## orthorhombic SrLiAs [Pnma], (210) facet
r²SCAN results
surface energy: 0.71 J/m²

## tetragonal TiSrN₂ [P4/nmm]
AFQMC on cohesion (against r2SCAN) results
AFQMC correction to E_coh: -0.16 eV per atom

## orthorhombic CaB₂C₆ [Fmm2]
HSE06 results
HSE06 bulk modulus: 140 GPa
G_HSE06: 89 GPa
Young's modulus calculated with HSE06: 221 GPa

## Cu3AsS4 [I-42m]
HSE06 results
modulus of elasticity: 87.8 GPa
modulus of elasticity in shear: 34 GPa
elastic bulk modulus: 74 GPa
expt.: Cu3AsS4 (phase not stated): Young's modulus 132 GPa (298 K), shear modulus 47.5 GPa (298 K, ultrasound)

## triclinic Bi₃SbO₇ [P1̄]
r2SCANh results
heat of formation: -1.39 eV per atom

## A15 Mo₃Ge, (111) facet
r²SCAN results
work function: 4.14 eV

## Pb2Ti4O9F2 [C2/m], (001) surface
r2SCAN+rVV10 results
surface energy: 0.81 J/m²

## trirutile-type MoLi₂F₆
r2SCAN+U results
average volume per atom: 11.1 Å3/atom
expt.: volume 11.21 Å³/atom (diffraction)